Calculated properties

crystal	space group	case	functional	volume [A^3/atom]	expt.
rock-salt tin selenide	Fm$\bar{3}$m, #225	under uniaxial strain of -4.5% in the [111] direction	PET-OMat-S (machine-learned potential)	27.4	unstrained SnSe (Fm-3m): volume = 27.27 Å³/atom (diffraction)
CoAl4	R-3m	-	optPBE-vdW	15.0	-
A15 niobium-germanium	-	-	r²SCAN	17.0	volume = 17.25 Å³/atom (diffraction)
cubic perovskite CsMgCl3	Pm-3m	at 4 GPa	r²SCAN	23.9	-